WC predicts that Li<sub>2</sub>TaNbO<sub>6</sub> [R-3] (remark: doubtful: it includes the strain energy of another functional's geometry) has a heat of formation of -2.7 eV atom⁻¹.
r2SCAN meta-GGA predicts that C40 niobium disilicide has a heat of formation of -0.5 eV atom⁻¹. When it is measured, the formation enthalpy is -138 kJ/mol (298 K).
DFT (PBEsol) predicts that YScAl2N4 [Pmmm] has a heat of formation of -1.3 eV atom⁻¹.
DFT (PBEsol) predicts that HgZnSSe [P3m1] has a heat of formation of -0.4 eV atom⁻¹.
SevenNet-0 (machine-learned potential) predicts that anhydrite (CaSO4) [Cmcm] has a heat of formation of -2.2 eV atom⁻¹. Measurements on it find a formation enthalpy of -1425.2 kJ/mol, or -2.4619 eV/atom (single crystal, 298 K).
optB88-vdW gives Nb2Cr2CN [P4mm] (remark: doubtful: it includes the strain energy of another functional's geometry) a heat of formation of -0.7 eV atom⁻¹.
PW91 predicts that C54 TiSi2 [Fddd] (remark: doubtful: it includes the strain energy of another functional's geometry) has a heat of formation of -0.5 eV atom⁻¹. In the lab, it shows a formation enthalpy of -170.9 kJ/mol (powder, high-temperature calorimetry).
PET-MAD-S 1.6 (machine-learned potential) predicts that PbFBr [P4/nmm] (remark: doubtful: it includes the strain energy of another functional's geometry) has a heat of formation of -1.9 eV atom⁻¹.
DFT (PBE) gives Sc<sub>2</sub>Hf<sub>2</sub>Cu<sub>3</sub>Ag [I4mm] (remark: doubtful: it includes the strain energy of another functional's geometry) a heat of formation of -0.1 eV atom⁻¹.
PBE+D3(BJ) predicts that an atomically thin sheet of Sb<sub>4</sub>S<sub>3</sub>SeTe<sub>2</sub> [Pm] (1L nanosheet) has a heat of formation of -0.2 eV atom⁻¹.
DFT-LDA gives Ga4TeSe2S [P3m1] (remark: doubtful: it includes the strain energy of another functional's geometry) a heat of formation of -0.5 eV atom⁻¹.
DFT (PBEsol) predicts that CuSn<sub>4</sub> [Ccce] has a heat of formation of 0.0 eV atom⁻¹.
PET-OMat-S+D3(BJ) (machine-learned potential) predicts that InGaScN<sub>3</sub> [P2<sub>1</sub>] has a heat of formation of -0.8 eV atom⁻¹.
DFT (PBEsol) predicts that ceria (ceric oxide) [Fm-3m] has a heat of formation of -3.6 eV atom⁻¹. In the lab, it shows a formation enthalpy of -1088.7 kJ/mol (cerianite, 298.15 K).
PET-OMat-S (machine-learned potential) gives ZnCd5W2N8 [P1] a heat of formation of -0.1 eV atom⁻¹.
optB88-vdW gives a sheet of HfTaS₂Se₂ [Pm] (1L) a heat of formation of -1.2 eV atom⁻¹.